1. orthorhombic As2Se3 [Pnma, orthorhombic]: PET-OMat-S+D3(BJ) (machine-learned potential) mean atomic volume 23.7 A^3/atom [observed: As2Se3 (P21/c): volume 25.62 Å³/atom (diffraction)]
2. tetragonal In2Ni3PdZr2 [P-4m2, tetragonal]: DFT-HSE06 near-Fermi-level density of states (DOS, window half-width ≈ 0.4 eV) 0.522 states/eV per atom
3. cubic Cs2I6Th [Fm-3m, cubic]: PET-OMat-S (machine-learned potential) mean atomic volume 52.6 A^3/atom
4. tetragonal HfPdTaTi [P4mm, tetragonal], Zr_Ti, sublattice concentration 1/8: r²SCAN+D3(BJ)-ATM near-Fermi-level density of states (DOS, window half-width ≈ 0.4 eV) 0.852 states/eV per atom